Simulation summary

ScGa2PO7 (space group Cm) by LDA => average electron effective mass 0.46 m₀
Li4S3O (space group P3m1) by PBE => cell volume per atom 15 Å³/atom
gamma-brass Au5Cd8, Ag incorporated on the Au sublattice (13-fold site), 1 in 10 by PET-OMAD-S (machine-learned potential) => substitution energy 0.1 eV
Na6ZnSe2S2 (space group Cmc21) by PET-OMat-S (machine-learned potential) => G_H 12.06 GPa, E_VRH 31.59 GPa, highest zone-center phonon frequency of the computed cell 278.7 cm⁻¹, formation energy referenced to the P63mc phases of Na6ZnSe4 and Na6ZnS4 1.677 meV/atom, Voigt-Reuss-Hill Poisson ratio ν_VRH 0.310, v_L (polycrystal) 4.000 km s⁻¹
Al4P3As(010) surface (space group Cm), 9.8 Å film by HSE06 => calculated band gap 1.6 eV
cubic SrF2 (space group Fm-3m), (111) surface, 16.6 Å film by PBE+D4 => calculated band gap 6.5 eV
MgGeN2(11-20) surface (space group P3m1), 8.1 Å film by HSE06@PBE => calculated direct band gap 1.864 eV; vs measured: MgGeN2 (Pna21): band gap 4.28 eV (film, optical transmittance)
SiGe7 (space group P-43m) by PBE => cell volume per atom 23 Å³/atom
Mn4Si3Ge (space group R3), As incorporated on the Si sublattice, 8.33% As by PBEsol => near-Fermi-level density of states (DOS, window half-width ≈ 0.4 eV) 0.789 states/eV per atom, M_tot per cell 14.68 Bohr magnetons, highest spin moment of any atom 1.121 Bohr magnetons
InGaN2 (space group Cm) by PBE => cell volume per atom 14 Å³/atom
α-AlF3, neutral Al interstitial, 32-atom cell, F-rich by WC (remark: doubtful: it includes the strain energy of another functional's geometry) => ΔE_f 20.6 eV
GaAl3N4 (space group P-43m), C substituting for N, 1 in 16 by PBE (remark: doubtful: it includes the strain energy of another functional's geometry) => substitution energy 4.5 eV
D022 VAl3, Ge incorporated on the Al sublattice (site 2 of 2), 1 in 27 by PBE => near-Fermi-level density of states (DOS, window half-width ≈ 0.4 eV) 0.314 states/eV per atom
SrPbHfTiO6 (space group I-4) by PBE0 => calculated maximum gap around the Fermi energy 4.579 eV, calculated E_LUMO − E_HOMO 4.579 eV
IrMoO5(010) surface (space group Amm2), 5.9 Å film by PBE => near-Fermi-level density of states (DOS, window half-width ≈ 0.2 eV) 0.412 states/eV per atom
Tl3InGa2C3 (space group P-62m) by PBEsol (remark: without LO-TO splitting) => top zone-centre optical mode 716 cm⁻¹
zinc-blende CdSe (space group F-43m), (110) surface, 6.5 Å film by LDA => calculated band gap 1.6 eV; vs measured: bulk CdSe (zincblende, F-43m): band gap 1.7 eV (300 K)
ZrSiS (space group P4/nmm), neutral S antisite on the Si site, 24-atom cell, from the pure elements by PET-OMat-S+D3(BJ) (machine-learned potential) => ΔE_f 0.1 eV
ScInN2(010) surface (space group C2/m), 4.9 Å film by PBEsol => mean distance to the closest neighbouring atom 2.184 angstrom, separation of the film's two opposite outermost atomic planes 3.331 angstrom, smallest interatomic separation 2.042 angstrom
AlAs, thin (110)-oriented layer, about 12 Å thick, with P for the outermost As by PBE0@PBE => calculated band gap 2.3 eV
GeSi6 (space group P1), Sb incorporated on the Ge sublattice (site 1 of 2), 1 in 4 by PBEsol (remark: doubtful) => a 3.901 angstrom, lattice parameter c 11.62 angstrom
Nb2CSn MAX phase, neutral C interstitial, 32-atom cell, from the pure elements by PET-OMat-S (machine-learned potential) => ΔE_f 3.2 eV
SnSi7C4Ge4 (space group P3m1), Ga incorporated on the Si sublattice (site 4 of 7), 4.76% Ga by PBEsol => a 3.524 angstrom, lattice parameter c 23.88 angstrom, average bond length at the dopant site (3 nearest neighbors) 2.260 angstrom, relative change in volume per atom 0.416 %
ZrMnAuIn(110) surface (space group P4mm), 7.4 Å film by PBE => electron work function 4.1 eV